Calculated properties

We ran r2SCAN on cubic TiAu [Pm3̄m, no. 221] (with the lattice vectors of TiPd) and found that its net magnetic moment is 0.5 μB per atom.
When cubic SrHg [Pm3̄m, no. 221] is calculated with PBE, the density of states within about 0.2 eV of the Fermi level is 0.658 states/eV per atom, the mean Fermi velocity is 6.136 10⁵ m/s, the shear modulus (Hill average) is 15.15 GPa, the Young's modulus (Hill average) is 38.44 GPa, the elastic constant C11 is 44.20 GPa and the elastic constant C12 is 19.48 GPa.
When hexagonal Ta₅FeBi₃ [P6₃/mcm, no. 193] is calculated with PBE, the formation energy is 0.5 eV per atom.
We ran PBE+D3(BJ) on InGaS2 [P-6m2] (+4.5% biaxial strain in the (0001) plane) and found that its energy relative to the unstrained cell is 28.38 meV/atom and its mean in-plane stress, positive in tension is 4.030 GPa.
When cubic NaSn₃ [Pm3̄m, no. 221] (uniaxial strain ε = +1.2% along [001]) is calculated with PW91, the density of states within about 0.2 eV of the Fermi level is 0.435 states/eV per atom.
When monoclinic Ge₃SiO₈ [P2, no. 3] (+0.5% isotropic strain within the (001) plane) is calculated with r2SCAN, the longest distance from Ge to its first shell of neighbours is 1.972 Å and the strain normal to the (001) plane is -0.320 %.
When trigonal Zr₄Nb₂CN₅ [P3̄m1, no. 164] is calculated with PBEsol, the calculated band gap is 0.0 eV.
We ran PET-OMat-S (machine-learned potential) on hexagonal Zr₆MnTe₂ [P6̄2m, no. 189] and found that its volume is 21 Å³ per atom.
Experimentally, PbTe (Fm-3m) has a volume of 33.36 Å³/atom (120 K, diffraction). When rock-salt PbTe [Fm-3m] is calculated with PBEsol, the volume is 33 Å³ per atom.
When TaW2MoSe8 [Pmm2] (+1% biaxial strain in the (010) plane) is calculated with PBE+D3(BJ), the lattice constant a is 3.351 Å, the lattice constant b is 12.61 Å, the lattice constant c is 5.810 Å, the density is 8.632 g/cm³, the mean distance to the nearest neighbour is 2.548 Å and the shortest distance from Se to its first shell of neighbours is 2.542 Å.
When Co15Al4 [P4/mmm] (-2% biaxial strain in the (001) plane) is calculated with PBEsol, the strain normal to the (001) plane is 3.725 %.
We ran PBE on orthorhombic PbSiCSn [Pmm2, no. 25] (with the lattice vectors of GeSiCSn) and found that its mean distance to the nearest neighbour is 2.113 Å and its mean distance from the Pb site to its 2 nearest neighbours is 2.530 Å.